DFT results

Ti7TcO40S8 in #1 by r²SCAN → largest local moment 1.42 μ_B, μ_0M_s 0.00 T, lowest energy among non-FM spin configurations, referenced to FM -3 meV per magnetic atom
In2Mn3Cl8 in #166 by r²SCAN+U+rVV10 → largest local moment 4.49 μ_B, μ_0M_s 0.00 T, lowest energy among non-FM spin configurations, referenced to FM -1 meV per magnetic atom
Ga16MnPb7Te16Se16 in #5 by HSEsol (remark: the magnetic order is undecided) → largest local moment 4.51 μ_B, μ_0M_s 0.04 T
C15 Co2Sc by r²SCAN → largest local moment 1.53 μ_B, μ_0M_s 0.60 T, magnitude of the spin polarisation of the Fermi-level density of states 61 %, lowest energy among non-FM spin configurations, referenced to FM 72 meV per magnetic atom
Ir4Mg3U in #123 by r²SCAN → largest local moment 0.71 μ_B, μ_0M_s 0.05 T, magnitude of the spin polarisation of the Fermi-level density of states 28 %, lowest energy among non-FM spin configurations, referenced to FM 16 meV per magnetic atom
Cu3Ni2Li in #166 by r²SCAN+rVV10 (remark: the magnetic order is undecided) → largest local moment 0.34 μ_B, μ_0M_s 0.00 T, magnitude of the spin polarisation of the Fermi-level density of states 0.00 %, lowest energy among non-FM spin configurations, referenced to FM -2 meV per magnetic atom
TaGaMn2O6 in #146 by r²SCAN+U → largest local moment 4.18 μ_B, μ_0M_s 0.00 T, lowest energy among non-FM spin configurations, referenced to FM -17 meV per magnetic atom
Sc35NbSb18P18 in P3m1 by r²SCAN → largest local moment 0.48 μ_B, μ_0M_s 0.00 T, magnitude of the spin polarisation of the Fermi-level density of states 0.00 %, lowest energy among non-FM spin configurations, referenced to FM -13 meV per magnetic atom
mackinawite (FeS) in P4/nmm by r²SCAN+rVV10 → largest local moment 2.93 μ_B, μ_0M_s 0.00 T, lowest energy among non-FM spin configurations, referenced to FM -369 meV per magnetic atom [experimental value: FeS (P-62c): ordered moment 3.21 μB (for Fe)]
Gd2V2O7 in P-1 by r²SCAN+U (remark: the magnetic order is undecided) → largest local moment 6.85 μ_B, μ_0M_s 0.73 T, lowest energy among non-FM spin configurations, referenced to FM 0.0 meV per magnetic atom
Fe8Co2Si in R-3m by r²SCAN → largest local moment 2.84 μ_B, μ_0M_s 2.19 T, magnitude of the spin polarisation of the Fermi-level density of states 33 %, lowest energy among non-FM spin configurations, referenced to FM 49 meV per magnetic atom
Ti5FeDyCa5Si6O30 in #1 by r²SCAN+U (remark: 4f moments left out; the magnetic order is undecided) → largest local moment 3.94 μ_B, μ_0M_s 0.11 T, lowest energy among non-FM spin configurations, referenced to FM 0.0 meV per magnetic atom
VZrGe in #129 by r²SCAN → largest local moment 0.94 μ_B, μ_0M_s 0.00 T, magnitude of the spin polarisation of the Fermi-level density of states 0.00 %, lowest energy among non-FM spin configurations, referenced to FM -12 meV per magnetic atom
Ir2BiO6 in #162 by r²SCAN+rVV10 → largest local moment 0.54 μ_B, μ_0M_s 0.00 T, lowest energy among non-FM spin configurations, referenced to FM -22 meV per magnetic atom
Fe13Ge3 in #221 by r²SCAN → largest local moment 2.89 μ_B, μ_0M_s 2.02 T, magnitude of the spin polarisation of the Fermi-level density of states 48 %, lowest energy among non-FM spin configurations, referenced to FM 101 meV per magnetic atom
Sr16Al24PO48Se3 in F-43m by r²SCAN (remark: the magnetic order is undecided) → largest local moment 0.62 μ_B, μ_0M_s 0.01 T, magnitude of the spin polarisation of the Fermi-level density of states 100 %